{"compound": "Ni₃Sn₄", "space_group": "C2/m, #12", "measured": "volume 17.86 Å³/atom (diffraction)", "method": "r2SCAN meta-GGA", "volume [Å³ per atom]": 17.8}
{"compound": "WV₂SnS₈", "space_group": "P2/m, #10", "method": "PET-OMat-S (machine-learned potential)", "remark": "doubtful: it includes the strain energy of another functional's geometry", "energy of formation [eV per atom]": -0.56}
{"compound": "monoclinic ferrocene (C₁₀H₁₀Fe)", "system": "at 1 GPa", "method": "HSE06+D3", "mean electron mass [electron masses]": 3.63}
{"compound": "RuBi₂", "space_group": "C2/m, #12", "method": "DFT (PBEsol)", "lowest optical phonon at the zone centre (negative if imaginary) [cm⁻¹]": 59.23}
{"compound": "CsClF₂", "space_group": "R-3m, #166", "method": "HSE06 hybrid DFT", "remark": "doubtful: it relaxed to a cell whose proportions differ from the given one's by over 8%", "mean electron mass [electron masses]": 1.12}
{"compound": "vacancy-ordered double perovskite cesium hexachlorostannate(IV)", "measured": "volume 30.77 Å³/atom (diffraction)", "method": "PET-OMat-S (machine-learned potential)", "volume [Å³ per atom]": 34.6}
{"compound": "ZnSb₂", "space_group": "P-3m1, #164", "method": "DFT (PBEsol)", "volume [Å³ per atom]": 23.9}
{"compound": "InMn₂Rh₃", "space_group": "P4/mmm, #123", "system": "-0.8% uniaxial strain along [001]", "method": "LDA (VWN)", "net moment [μB per atom]": 1.37}